{"compound": "AlCu", "space_group": "Pmmn", "system": "(001) surface, 15.5 Å film", "method": "GGA-PBE", "WF [eV]": 4.19}
{"compound": "Hf2CSi", "space_group": "Imm2", "system": "(100) surface, 6.2 Å film", "method": "r²SCAN", "WF [eV]": 3.81}
{"compound": "B33 ZrNi(010)", "system": "14.8 Å film", "method": "r²SCAN", "WF [eV]": 3.66}
{"compound": "hafnium tantalum telluride (HfTaTe4)", "space_group": "P2/m", "system": "two-dimensional (2D) nanosheet, 2 layers", "method": "GGA-PBEsol", "WF [eV]": 4.56}
{"compound": "Mo (molybdenum)", "system": "(110) face, 13.4 Å film", "method": "optB86b-vdW", "WF [eV]": 4.73, "lab value": "work function = 4.95 eV ((110) face)"}
{"compound": "niobium tungsten telluride (NbWTe4)", "space_group": "Cm", "system": "two-dimensional (2D) nanosheet, 1 layer", "method": "PBE+D3(BJ)", "WF [eV]": 4.91}
{"compound": "SrSi2", "space_group": "P4332", "system": "(001) surface, 4.9 Å film", "method": "WC", "WF [eV]": 3.13}
{"compound": "Ta-Ga compound Ta3Ga2", "space_group": "P4/mbm", "system": "(100) face, 3.4 Å film", "method": "GGA-PBE", "WF [eV]": 4.54}
{"compound": "TiZrC2", "space_group": "P4/mmm", "system": "(110) surface, 11.4 Å film", "method": "PW91", "WF [eV]": 3.97}
{"compound": "C", "space_group": "Fmmm", "system": "sheet, 3 layers", "method": "r²SCAN", "remark": "doubtful", "WF [eV]": 4.35, "lab value": "C (graphene, P63/mmc): work function = 4.6 eV (monolayer)"}
{"compound": "NbC (niobium carbide)", "space_group": "F-43m", "system": "(110) face, 8.6 Å film", "method": "rev-vdW-DF2", "WF [eV]": 4.27, "lab value": "NbC (Fm-3m): work function = 4.02 eV (298 K)"}
{"compound": "ε-FeSi", "space_group": "P213", "system": "(001) surface, 6.7 Å film", "method": "GGA-PBEsol", "remark": "doubtful", "WF [eV]": 4.67}